ZrSiC2 (P63mc) was studied in PET-OMAD-S (machine-learned potential), where its mean atomic volume equals 13.2 A^3/atom.

Within PET-OMat-S (machine-learned potential), TaRuRhAl (No. 99) is found to have a mean atomic volume of 14.8 A^3/atom.

Na3As-type sodium antimonide was studied in DFT (PBEsol), where its mean atomic volume equals 28.7 A^3/atom. In experiments on it, the volume is 29.48 Å³/atom (diffraction).

Within DFT (PBEsol), PtNiGe (Pm) (+1% uniaxial strain along [001]) is found to have a mean atomic volume of 13.6 A^3/atom.

Within PBE+D3, Ga4PAsSb2 (No. 6) (+2.4% uniaxial strain along [100]) is found to have a mean atomic volume of 26.1 A^3/atom.

Within DFT (PBE), Cs2CuInI6 (No. 225) (at 2 GPa) is found to have a mean atomic volume of 37.7 A^3/atom.

KYS2 (R-3m) was studied in CHGNet 0.3.0+D3(BJ) (machine-learned potential), where its mean atomic volume equals 25.2 A^3/atom. Experiment gives it a volume of 25.54 Å³/atom (293 K, diffraction).

chalcopyrite cadmium silicon arsenide (+1.5% biaxial strain in the (001) plane) was studied in WC, where its mean atomic volume equals 24.0 A^3/atom.